{"formula": "BaTe3Zr", "sg": "P6_3/mmc", "xc": "PBEsol", "D(E) averaged from about 0.2 eV below to about 0.2 eV above EF [states/eV per atom]": 0.397}
{"formula": "BeO3Pt", "sg": "Cmcm", "case": "under 4 GPa", "xc": "PBE", "ρ_calc [g/cm³]": 7.143, "mean NN distance [angstrom]": 1.742, "average Be-site bond length (2 nearest neighbors) [angstrom]": 1.666}
{"formula": "Cu2Ni", "sg": "I4/mmm", "xc": "PBE", "a-axis lattice constant [angstrom]": 2.538, "c-axis length [angstrom]": 10.75, "ρ_calc [g/cm³]": 8.907, "mean NN distance [angstrom]": 2.518, "shortest Ni–neighbor distance in the first coordination shell [angstrom]": 2.518, "first-shell Ni bond distance (max.) [angstrom]": 2.538}
{"formula": "InN2Sc", "sg": "C2/m", "case": "uniaxially strained by +2.4% along [001]", "xc": "PBE", "a-axis lattice constant [angstrom]": 10.76, "cell length b [angstrom]": 3.249, "c-axis length [angstrom]": 5.775, "ρ_calc [g/cm³]": 6.252, "mean NN distance [angstrom]": 2.277, "shortest Sc–neighbor distance in the first coordination shell [angstrom]": 2.245}
{"formula": "AlCu", "sg": "P4/mmm", "case": "biaxially strained by +2% in the (110) plane, cell otherwise fixed", "xc": "PBE", "mean NN distance [angstrom]": 2.628, "shortest Cu–neighbor distance in the first coordination shell [angstrom]": 2.628, "first-shell Cu bond distance (max.) [angstrom]": 2.890}
{"formula": "MgO2Zn", "sg": "Cm", "expt.": "MgO2Zn (alloy, P63mc): band gap = 4.5 eV (film)", "xc": "HSE06@PBE", "calculated lowest direct band-gap energy E_dir [eV]": 3.636}
{"formula": "Hg5Se2Te3", "sg": "R-3m", "case": "same cell size and shape as Cd5Se2Te3", "xc": "PBE", "remark": "doubtful", "D(E) averaged from about 0.2 eV below to about 0.2 eV above EF [states/eV per atom]": 0.525}
{"formula": "cubic potassium hexabromostannate", "case": "+0.8% equibiaxial strain in (001)", "xc": "SevenNet-0 (machine-learned potential)", "E(ε) − E(0) [meV/atom]": 0.163, "mean in-plane normal stress in the tension-positive convention [GPa]": 0.086}
{"formula": "O8Si2TaY", "sg": "I-4m2", "case": "[001], [110] shear strain component = +1.5%", "xc": "PBEsol", "remark": "without LO-TO splitting", "highest phonon wavenumber at q = 0 (without LO–TO splitting) [cm^-1]": 1049}
{"formula": "GeN8Si5", "sg": "Pm", "case": "biaxially strained by -2.25% in the (100) plane, cell otherwise fixed", "xc": "LDA", "orientationally averaged effective hole mass (harmonic average) [m_e]": 1.169, "mean in-plane normal stress in the tension-positive convention [GPa]": -14.35}
{"formula": "cesium copper tribromide", "sg": "P6_3/mmc", "xc": "PBEsol", "maximum local spin moment [Bohr magnetons]": 0.284}
{"formula": "Ge4NbTi3", "sg": "Pmmm", "xc": "PBE", "D(E) averaged from about 0.2 eV below to about 0.2 eV above EF [states/eV per atom]": 0.576}
{"formula": "In2B3As5", "sg": "Fmm2", "case": "at 0.5 GPa", "xc": "LDA", "V/N [Å³ per atom]": 18.4}
{"formula": "Pt2Se3Te", "sg": "P-3m1", "case": "-2% biaxial strain in the (0001) plane", "xc": "PBE+D3(BJ)", "remark": "doubtful: it relaxed to a cell whose proportions differ from the given one's by over 8%", "V/N [Å³ per atom]": 20.5}
{"formula": "Pt9Re", "sg": "P-6m2", "xc": "PET-OMat-S (machine-learned potential)", "V/N [Å³ per atom]": 15.6}
{"formula": "GaAlAsSb", "sg": "P3m1", "xc": "WC", "V/N [Å³ per atom]": 25.9}
{"formula": "Re2S3Te", "sg": "P3m1", "xc": "LDA", "D(E) averaged from about 0.2 eV below to about 0.2 eV above EF [states/eV per atom]": 0.807, "degree of spin polarisation around EF [%]": 5.73, "maximum local spin moment [Bohr magnetons]": 0.190}
{"formula": "FeCoPtNi", "sg": "Pmmm", "case": "-1.6% biaxial strain in the (001) plane", "xc": "PBE", "D(E) averaged from about 0.2 eV below to about 0.2 eV above EF [states/eV per atom]": 0.669, "Fermi-surface average of vF [10⁵ m/s]": 3.536, "degree of spin polarisation around EF [%]": -42.93, "maximum local spin moment [Bohr magnetons]": 2.884, "E(ε) − E(0) [meV/atom]": 6.643, "mean in-plane normal stress in the tension-positive convention [GPa]": -5.324}
{"formula": "LuO6Y3", "sg": "Cm", "xc": "PBE", "calculated electronic band gap [eV]": 4.23}
{"formula": "Sn2GeSiO8", "sg": "I-4", "xc": "PBEsol", "remark": "doubtful", "orientationally averaged effective hole mass (harmonic average) [m_e]": 9.312}
{"formula": "GeMg4O8Si", "sg": "P3m1", "case": "uniaxially strained by -0.8% along [0001]", "xc": "PET-MAD-S 1.6 (machine-learned potential)", "E(ε) − E(0) [meV/atom]": 0.657, "σ (uniaxial, tension positive) [GPa]": -2.463}
{"formula": "Ag2Co4NiPt", "sg": "P4/mmm", "xc": "PBE", "calculated electronic band gap [eV]": 0.00}
{"formula": "Mo3P4V", "sg": "Pmm2", "case": "uniaxially strained by +3% along [001]", "xc": "PBE", "V/N [Å³ per atom]": 14.5}
{"formula": "tetragonal hafnia", "expt.": "HfO2 (tetragonal, P42/nmc): density = 10.01 g/cm³ (theoretical density)", "xc": "PBEsol", "a-axis lattice constant [angstrom]": 3.566, "c-axis length [angstrom]": 5.147, "ρ_calc [g/cm³]": 10.68, "mean NN distance [angstrom]": 2.067}
{"formula": "V2SnSiH2", "sg": "Pmm2", "xc": "r2SCAN", "D(E) averaged from about 0.2 eV below to about 0.2 eV above EF [states/eV per atom]": 0.428}
{"formula": "CsCl-type rubidium iodide", "case": "+2% equibiaxial strain in (001)", "expt.": "unstrained RbI (NaCl structure, Fm-3m): band gap = 6.15 eV", "xc": "HSE06@PBE", "calculated electronic band gap [eV]": 4.28}
{"formula": "GaIn2N4Sc", "sg": "Cm", "xc": "PBEsol", "orientationally averaged effective hole mass (harmonic average) [m_e]": 0.519}
{"formula": "InGaSSe", "sg": "R3m", "case": "+1.5% uniaxial strain along [11-20]", "xc": "MACE-MPA-0+D3(BJ) (machine-learned potential)", "V/N [Å³ per atom]": 26.4}
{"formula": "HfSi7C8", "sg": "P3m1", "xc": "GFN1-xTB (tight binding)", "orientationally averaged effective hole mass (harmonic average) [m_e]": 1.646}
{"formula": "ilmenite-type ZnSnO3", "sg": "R-3", "xc": "PBE", "E_f [eV/atom]": -1.49}
{"formula": "Cr2O7SiSr2", "sg": "P2_1", "xc": "PBE+U", "magnetic moment per atom [μ_B/atom]": 0.00}
{"formula": "Hg2SSe", "sg": "Amm2", "xc": "rev-vdW-DF2", "V/N [Å³ per atom]": 23.8}